Computed values

| Crystal | Symmetry | Case | experiment | Theory | Result |
|---|---|---|---|---|---|
| Sn3SSeTe | C2 | - | - | PBE | lattice constant a 7.501 Å; lattice constant b 13.10 Å; lattice constant c 4.295 Å; density 5.708 g/cm³; mean distance to the nearest neighbour 2.931 Å |
| Mo2SSe3 | P3m1 | +3.6% uniaxial strain along [0001] | - | PBE+D3(BJ) | lattice constant a 3.238 Å; lattice constant c 25.99 Å; density 6.487 g/cm³; mean distance to the nearest neighbour 2.487 Å; shortest distance from Se to its first shell of neighbours 2.521 Å; longest distance from Se to its first shell of neighbours 2.531 Å |
| Be4CrAl | P-3m1 | - | - | PBE | lattice constant a 4.324 Å; lattice constant c 7.036 Å |
| Y6WO12 | R-3 | - | a = 9.751, c = 9.309 Å (diffraction); Y6WO12 (Fm-3m): density = 6000 kg/m³, or 6 g/cm³ | PBE | lattice constant a 9.811 Å; lattice constant c 9.370 Å; density 5.799 g/cm³; mean distance to the nearest neighbour 2.104 Å |
| CsAu2Br3 | Cmcm | - | - | PBE | lattice constant a 10.95 Å; lattice constant b 14.11 Å; lattice constant c 5.653 Å; density 5.832 g/cm³; mean distance to the nearest neighbour 2.852 Å |
| Hf3ZrTi2N6 | P-1 | - | - | r2SCAN | lattice constant a 3.152 Å; lattice constant b 5.446 Å; lattice constant c 8.325 Å; density 10.10 g/cm³; mean distance to the nearest neighbour 2.201 Å; shortest distance from N to its first shell of neighbours 2.174 Å |
| Li2SrGa2 | I4/mmm | - | - | PBEsol | lattice constant a 4.795 Å; lattice constant c 9.287 Å; density 3.747 g/cm³; mean distance to the nearest neighbour 2.690 Å |
| SrNb2C2 | P2/m | (010) in-plane biaxial strain of -1% | - | r2SCAN | lattice constant a 4.981 Å; lattice constant b 3.288 Å; lattice constant c 5.745 Å; density 5.695 g/cm³; mean distance to the nearest neighbour 2.204 Å; shortest distance from C to its first shell of neighbours 1.992 Å |